Simulation summary

DFT (PBEsol) predicts that rock-salt hafnium(III) nitride (space group Fm-3m) has an a-axis lattice constant of 4.502 angstrom, a density ρ of 14.02 g/cm³, a mean distance to the closest neighbouring atom of 2.251 angstrom and a shortest interatomic contact of 2.251 angstrom. When it is measured, a = 4.518 Å (fcc) and the density is 13.94 g/cm³ (fcc).
DFT (PBE) predicts that Sb-site Ge in In<sub>2</sub>PSb (space group P3m1) (1 in 9) has an a-axis lattice constant of 4.401 angstrom, a unit-cell parameter c of 7.342 angstrom, an average bond length at the dopant site (4 nearest neighbors) of 2.637 angstrom and a per-atom volume change ΔV/V<sub>0</sub> of -1.348 %.
DFT (PBEsol) gives reidite (ZrSiO4) (space group I41/a) an a-axis lattice constant of 4.734 angstrom, a unit-cell parameter c of 10.46 angstrom, a density ρ of 5.191 g/cm³, a mean distance to the closest neighbouring atom of 1.738 angstrom and a shortest interatomic contact of 1.658 angstrom. Experiment gives it a = 4.734, c = 10.51 Å (diffraction) and a density of 5.19 g/cm³ (scheelite type).
r2SCAN meta-GGA predicts that rutile ruthenia has an a-axis lattice constant of 4.480 angstrom and a unit-cell parameter c of 3.107 angstrom. In experiments on it, a = 4.5, c = 3.107 Å.
DFT-LDA gives Zn<sub>2</sub>SnGeO<sub>6</sub> (space group R3) an a-axis lattice constant of 5.120 angstrom and a unit-cell parameter c of 13.68 angstrom.
DFT (PBE) gives Ga<sub>5</sub>AlP<sub>6</sub> (space group P3m1) an a-axis lattice constant of 3.883 angstrom and a unit-cell parameter c of 19.19 angstrom.
DFT (PBE) gives Be<sub>4</sub>Se<sub>3</sub>S (space group P-43m) an a-axis lattice constant of 5.105 angstrom.
DFT-LDA gives In-site Pb (site 1 of 5) in In<sub>5</sub>P<sub>4</sub>As (space group R3m) (20% Pb) an a-axis lattice constant of 4.201 angstrom, a unit-cell parameter c of 52.10 angstrom, an average bond length at the dopant site (4 nearest neighbors) of 2.688 angstrom and a per-atom volume change ΔV/V<sub>0</sub> of 4.784 %.
DFT-LDA predicts that KMo<sub>3</sub>S<sub>3</sub> (space group P6<sub>3</sub>/m) has an a-axis lattice constant of 8.510 angstrom, a unit-cell parameter c of 4.363 angstrom, a density ρ of 5.136 g/cm³, a mean distance to the closest neighbouring atom of 2.560 angstrom and a shortest interatomic contact of 2.442 angstrom. As measured, it has a = 8.76, c = 4.42 Å.
rVV10 predicts that alpha-SnO (space group P4/nmm) has an a-axis lattice constant of 3.890 angstrom, a unit-cell parameter c of 4.950 angstrom, a density ρ of 5.972 g/cm³, a mean distance to the closest neighbouring atom of 2.267 angstrom and an average distance between Sn and its 4 nearest neighbours of 2.267 angstrom. Experimentally, SnO (P4/nmm) has a = 3.796 Å (litharge type (B10)) and a density of 6.446 g/cm³ (tetragonal, 273 K).
DFT (PBEsol) gives L21 FeCo<sub>2</sub>Ge an a-axis lattice constant of 5.649 angstrom, a density ρ of 9.079 g/cm³, a mean distance to the closest neighbouring atom of 2.446 angstrom and a shortest interatomic contact of 2.446 angstrom. In experiments on FeCo2Ge (Fm-3m), a = 5.751 Å (polycrystal, XRD).
DFT (PBE) gives Co-site Zn (site 3 of 3) in Fe<sub>9</sub>Co<sub>7</sub> (space group Pm-3m) (1 in 14) an a-axis lattice constant of 5.717 angstrom, an average bond length at the dopant site (8 nearest neighbors) of 2.510 angstrom and a per-atom volume change ΔV/V<sub>0</sub> of 0.504 %.
DFT (PBE) gives chromium(III) nitride (space group I4/mmm) an a-axis lattice constant of 2.931 angstrom and a unit-cell parameter c of 4.117 angstrom.
DFT (PBEsol) gives Cu-site Au in Al<sub>2</sub>Cu (space group P-3m1) (under +2% of biaxial strain in the (0001) plane ({111} on the underlying cubic axes), 1 in 9) an a-axis lattice constant of 2.889 angstrom, a unit-cell parameter c of 6.143 angstrom, an average bond length at the dopant site (12 nearest neighbors) of 2.781 angstrom and a per-atom volume change ΔV/V<sub>0</sub> of 0.700 %.
PBE+D3(BJ) gives 2H-MoS2 (space group P63/mmc) (under +2% of biaxial strain in the (0001) plane) an a-axis lattice constant of 3.211 angstrom and a unit-cell parameter c of 11.99 angstrom. Experiment gives unstrained MoS2 (2H, P63/mmc) a = 3.15, c = 12.3 Å.
DFT (PBE) predicts that S substituting for Te (3-fold site) in SnGe2SeTe2 (space group P3m1) (1 in 8) has an a-axis lattice constant of 4.203 angstrom, a unit-cell parameter c of 10.94 angstrom, an average bond length at the dopant site (3 nearest neighbors) of 2.527 angstrom and a per-atom volume change ΔV/V<sub>0</sub> of -1.889 %.
r2SCAN meta-GGA gives Si-site Mn (site 5 of 5) in SiGe (space group P1) (1 in 15) an a-axis lattice constant of 3.938 angstrom, a b-axis lattice constant of 5.530 angstrom, a unit-cell parameter c of 10.39 angstrom, an average bond length at the dopant site (4 nearest neighbors) of 2.447 angstrom and a per-atom volume change ΔV/V<sub>0</sub> of 0.647 %.
PBE+D3(BJ) gives BiSbTe<sub>3</sub> (space group C2/m) an a-axis lattice constant of 20.21 angstrom, a b-axis lattice constant of 4.328 angstrom, a unit-cell parameter c of 7.510 angstrom, a density ρ of 7.270 g/cm³, a mean distance to the closest neighbouring atom of 3.048 angstrom and a lattice parameter β (conventional cell) of 97.03 deg.
DFT (PBEsol) gives Al-site Ge in MgZnAl<sub>4</sub>O<sub>8</sub> (space group I-4m2) (1 in 8) an a-axis lattice constant of 5.781 angstrom, a unit-cell parameter c of 8.181 angstrom, an average bond length at the dopant site (6 nearest neighbors) of 2.057 angstrom and a per-atom volume change ΔV/V<sub>0</sub> of 2.824 %.
PBE+D3(BJ) predicts that Se-site Sb (site 3 of 3) in Nb<sub>2</sub>Mo<sub>2</sub>S<sub>5</sub>Se<sub>3</sub> (space group P3m1) (11.1% Sb) has an a-axis lattice constant of 3.239 angstrom, a unit-cell parameter c of 24.91 angstrom, an average bond length at the dopant site (3 nearest neighbors) of 2.952 angstrom and a per-atom volume change ΔV/V<sub>0</sub> of 0.167 %.
DFT (PBEsol) gives P substituting for Si (site 5 of 9) in Ge5Si9 (space group Imm2) (11.1% P) an a-axis lattice constant of 3.926 angstrom, a b-axis lattice constant of 3.933 angstrom, a unit-cell parameter c of 37.59 angstrom, an average bond length at the dopant site (4 nearest neighbors) of 2.332 angstrom and a per-atom volume change ΔV/V<sub>0</sub> of -0.998 %.
DFT (PBEsol) predicts that bismuth oxyselenide (space group I4/mmm) has an a-axis lattice constant of 3.871 angstrom, a unit-cell parameter c of 12.14 angstrom, a density ρ of 9.659 g/cm³, a mean distance to the closest neighbouring atom of 2.502 angstrom and a shortest interatomic contact of 2.313 angstrom. In the lab, it shows a = 3.88, c = 12.16 Å (tetragonal layered).
DFT-LDA predicts that corundum-type diindium trisulfide has an a-axis lattice constant of 6.524 angstrom and a unit-cell parameter c of 17.47 angstrom. Experiment gives it a = 6.561, c = 17.57 Å (diffraction).
DFT (PBEsol) predicts that Ti-site vanadium in titanium monosilicide (space group Cmmm) (under +1.2% of biaxial strain in the (100) plane, 1 in 16) has an a-axis lattice constant of 3.547 angstrom, a b-axis lattice constant of 4.176 angstrom, a unit-cell parameter c of 3.831 angstrom, an average bond length at the dopant site (12 nearest neighbors) of 2.696 angstrom and a per-atom volume change ΔV/V<sub>0</sub> of -0.657 %.